* ordered BiSbSe1.5Te1.5 in Cm: PET-OMat-S (machine-learned potential) lowest Γ-point phonon frequency excluding acoustic modes (imaginary reported as negative) 33.13 1/cm
* Hf3SSe3Te2 in Cm, sheet, 2 layers: rev-vdW-DF2 (remark: doubtful) valence band maximum below the vacuum level 5.13 eV
* ScTaO4 (scandium tantalate) in I-4m2, (100) surface, 5.9 Å thick: DFT (LDA) CBM depth below vacuum 4.47 eV
* YNbO4 in P21, (100) surface, 15.6 Å film: DFT (r2SCAN) (remark: doubtful: it includes the strain energy of another functional's geometry) surface energy per unit area 1.08 J m-2
* HfS4Sn (110) in Imma, 7.8 Å thick: DFT (LDA) valence band maximum below the vacuum level 6.33 eV
* CsCNS in Pnma, (100) surface, 11.9 Å film: DFT (PBE) valence band maximum below the vacuum level 5.33 eV
* fcc copper, neutral monovacancy, 27-atom simulation cell, with respect to the elemental phases: DFT (PBEsol) E_form 1.15 eV [measured: Cu (fcc, Fm-3m): vacancy formation energy = 1.14 eV (zero-Zn end of Cu-Zn alloy series, positron annihilation)]
* Al2CuNi (110) in P4/mmm, 8.2 Å thick: MACE-MPA-0 (machine-learned potential) surface energy per unit area 1.23 J m-2
* ordered Si0.5Ge0.5 in C2/c, neutral silicon vacancy, 32-site supercell, μ_Ge at the Ge-rich limit: DFT (r2SCAN) E_form 2.04 eV
* ordered Sn0.5Ge0.5O2, 2D slab: DFT (PBEsol) CBM depth below vacuum 5.53 eV
* AgF4La (11-20) in R-3m, 8.3 Å thick: DFT (PBEsol) mean NN distance 2.327 Å, film thickness measured between the outermost atomic centers 6.358 Å, minimum nearest-neighbour distance 2.287 Å
* RbAu (rubidium auride) in Pm-3m, (110) surface, 8.9 Å thick: MACE-MPA-0 (machine-learned potential) surface energy per unit area 0.18 J m-2
* NiPtZr2 in Amm2: DFT (PBEsol) lowest Γ-point phonon frequency excluding acoustic modes (imaginary reported as negative) 116.9 1/cm
* hexagonal diamond Si in P63/mmc: HSE06@PBE theoretical largest gap near EF 0.993 eV, theoretical gap between the highest occupied and lowest unoccupied levels 0.993 eV [measured: band gap = 1.2 eV (4-layer polytype, optical transmission)]
* omega-phase titanium (0001), 6.5 Å thick: DFT (PBEsol) work function Φ 3.41 eV [measured: Ti (hcp, P63/mmc): work function = 4.45 eV ((0001) face)]
* YCu in Pm-3m: DFT (PBEsol) DOS near EF (about ±0.4 eV) 0.718 states/eV per atom, polycrystalline shear modulus in the Voigt-Reuss-Hill approximation 37.01 GPa, Young's modulus (Voigt–Reuss–Hill average) 95.92 GPa, elastic constant C11 121.8 GPa, elastic constant C12 56.48 GPa, elastic constant C44 40.21 GPa [measured: C11 = 113.4 GPa (300 K, experiment quoted from Morris et al. 2004), C12 = 47.7 GPa, C44 = 32.3 GPa (300 K, experiment quoted from Morris et al. 2004)]
* MnNi2Si (110) in Fm-3m, 6.0 Å thick: DFT (PBE) surface energy per unit area 1.50 J m-2
* GaIn5SeTe5, 2D slab: SCAN valence band maximum below the vacuum level 5.66 eV
* MgCd3Zn4O8 in Cm, neutral Cd interstitial, 32-atom cell, from the pure elements: PBE+D3 (remark: doubtful: it includes the strain energy of another functional's geometry) E_form 3.51 eV
* TiSe (titanium monoselenide) in Pnma, (100) surface, 16.0 Å thick: DFT (PBEsol) (remark: doubtful: the cells may differ in a second way, such as a distortion that only some of them made, so their differences needn't come from the stated change) DOS near EF (about ±0.2 eV) 0.854 states/eV per atom
* orthorhombic tridymite (SiO2) in C2221, (110) surface, 4.3 Å film: DFT (r2SCAN) (remark: doubtful: it includes the strain energy of another functional's geometry) surface energy per unit area 0.65 J m-2 [measured: SiO2 (phase not stated): mean surface energy = 0.2577 J/m² (powder, filler surface in air, sum of dispersion and polar components, gravimetric wetting measurement)]
* beta-yttrium disilicate (110), 16.1 Å thick: HSE06@PBE theoretical direct gap Eg,dir 5.984 eV
* Y2ScInN4 in Cm: DFT (PBE) (remark: without LO-TO splitting) highest-frequency Γ mode without LO–TO splitting 570 1/cm
* Si4TaTi3 in Pmmm, substitutional arsenic impurity at the silicon site (site 2 of 2), doped with 12.5% arsenic: DFT (PBE) DOS near EF (about ±0.4 eV) 0.577 states/eV per atom